First-principles data

With r2SCAN+rVV10, we obtain for monoclinic TaTe2 (C2/m) a formation energy per atom of -0.4 eV per atom. With DFT-r2SCAN, we obtain for alpha-Pt2Si a formation energy per atom of -0.8 eV per atom. In experiments on it, the formation enthalpy is -190 kJ/mol (298.15 K, calorimetry). Calculations on Zr4BN (Imma) with DFT-r2SCAN yield a formation energy per atom of -0.9 eV per atom. Calculations on TiCuGeAs (P4/nmm) with DFT-r2SCAN yield a formation energy per atom of -0.5 eV per atom. With DFT-r2SCAN, we obtain for HfCuSiAs (P4/nmm) a formation energy per atom of -0.6 eV per atom. With DFT-r2SCAN, we obtain for Ba3Y4O9 (R32) a formation energy per atom of -3.5 eV per atom. With r2SCAN+U, we obtain for CaNi4O8 (R-3m) a formation energy per atom of -1.3 eV per atom. With DFT-r2SCAN, we obtain for Ti2C (Fd-3m) a formation energy per atom of -0.8 eV per atom.